First-principles data

| crystal | space group | system | experimental value | functional | result |
|---|---|---|---|---|---|
| PtCo5Mn2 | #99 | - | - | r2SCAN | magnetic moment per atom 2.1 μ_B/atom |
| Nb5Se2 | #139 | in the Nb5Te2 lattice | - | rev-vdW-DF2 | computed band-gap energy 0.0 eV |
| CuCo3Mo3 | #160 | at a pressure of 12 GPa | - | PBEsol | ΔV/V0 -4.638 % |
| C6H9TlF3NO | #14 | - | - | r²SCAN+D4 | computed lowest direct band-gap energy E_dir 3.974 eV |
| Sr4PbO5 | #12 | - | - | PET-MAD-S 1.6 (machine-learned potential) | GH 55.00 GPa; Hill Young's modulus EH 137.7 GPa; VRH Poisson's ratio 0.252; speed of sound (longitudinal, polycrystalline) 5.198 km/s; transverse wave speed cT in a polycrystalline solid 2.994 km/s; Debye temperature ΘD from the average sound velocity 383.0 K |
| Pd6Mg2B | #225 | - | - | HSE06 | electronic DOS in a window of about ±0.2 eV centered on the Fermi energy 0.172 states/eV per atom |
| Ni2Fe3 | #123 | [100] axis strained uniaxially by +0.8% | unstrained Fe0.6Ni0.4 (alloy, Fm-3m): saturation moment per atom 1.78 μB (magnetisation) | HSE06 | magnetic moment per atom 2.1 μ_B/atom |
| Ti3Ga | I4/mmm | - | Ti3Ga (P63/mmc): volume 16.54 Å³/atom (diffraction) | PBEsol | mean atomic volume 16 Å³ per atom |